La2YLuPSbBi2 (space group Pm) by r2SCAN -> cell volume per atom 31 Å^3/atom
MgHgZn3S5 (space group R3m) by r2SCAN -> cell volume per atom 21 Å^3/atom
LaBiO2S (space group P3m1) by PBEsol -> cell volume per atom 19 Å^3/atom
FeSi-type RuSi (space group P213), +0.5% uniaxial strain parallel to [110] by r2SCAN -> cell volume per atom 13 Å^3/atom
MgGa2GeN4 (space group I-42m), -0.5% uniaxial strain along [001] by PBEsol -> cell volume per atom 12 Å^3/atom
Ta5Ru (space group C2/m), +3% uniaxial strain parallel to [010] by HSE06 -> cell volume per atom 17 Å^3/atom
CsAgH3 (space group I4/mmm) by PET-OMat-S (machine-learned potential) -> cell volume per atom 20 Å^3/atom
In4As2NP (space group Cm), +3% uniaxial strain along [001] by HISS+SOC -> cell volume per atom 24 Å^3/atom
AgTaCl6 (space group R-3), -0.75% (0001) biaxial strain by BEEF-vdW -> cell volume per atom 27 Å^3/atom
SrZnAsF (space group P4/nmm) by PBEsol -> cell volume per atom 19 Å^3/atom
In4GaP2Sb3 (space group R3m), +1% (0001) biaxial strain by LDA -> cell volume per atom 29 Å^3/atom
AuCuGa2O4 (space group P-6m2), under 16 GPa by r²SCAN+D4 -> cell volume per atom 11 Å^3/atom
LaTaSi3 (space group P63/mmc) by LDA -> cell volume per atom 19 Å^3/atom
SrBiBS4 (space group C2/m) by r2SCAN -> cell volume per atom 24 Å^3/atom
Pt5SnP (space group P4/mmm) by PET-OMat-S (machine-learned potential) -> cell volume per atom 16 Å^3/atom
InGaSSe (space group P63mc) by vdW-DF -> cell volume per atom 29 Å^3/atom
KHI2 (space group I4/mcm) by MACE-MPA-0 (machine-learned potential) -> cell volume per atom 36 Å^3/atom
PdPtSb2 (space group P-3m1) by HSE06 -> cell volume per atom 21 Å^3/atom
TaAl2 (space group Cmmm) by PBEsol -> cell volume per atom 16 Å^3/atom
Sn4SeS5 (space group Pm) by r²SCAN+D3(BJ) -> cell volume per atom 24 Å^3/atom
BaInP (space group P3m1) by PET-OMAD-S (machine-learned potential) -> cell volume per atom 30 Å^3/atom
Ti2Ir (space group I4/mmm) by HSE06 -> cell volume per atom 15 Å^3/atom
Hf2Nb2CN2 (space group Imm2) by HISS -> cell volume per atom 13 Å^3/atom
Ge4RuP4 (space group P1), -3% biaxial strain in the (001) plane by r2SCAN -> cell volume per atom 17 Å^3/atom
tetragonal BaPbO3 (space group I4/mcm) by HSE06 -> cell volume per atom 16 Å^3/atom; vs measured: BaPbO3 (C2/m): volume 15.47 Å³/atom (diffraction)
PbSi2CGe2 (space group P3m1), +3% (11-20) biaxial strain by PBEsol -> cell volume per atom 21 Å^3/atom
Zr2TiAu (space group P4/mmm) by r²SCAN-L -> cell volume per atom 20 Å^3/atom
In5NAs3Sb (space group R3m), at 0.5 GPa by SevenNet-0 (machine-learned potential) -> cell volume per atom 27 Å^3/atom
Nb5In3 (space group Cmmm) by optPBE-vdW -> cell volume per atom 19 Å^3/atom
cubic Laves phase TiCr2 by r2SCAN -> cell volume per atom 13 Å^3/atom; vs measured: TiCr2 (P63/mmc): volume 14.05 Å³/atom (diffraction)
BaCdOSe (space group P63mc), -0.75% (0001) biaxial strain by LDA -> cell volume per atom 24 Å^3/atom
Sc3IrGa5 (space group P-62m) by r²SCAN+SOC -> cell volume per atom 17 Å^3/atom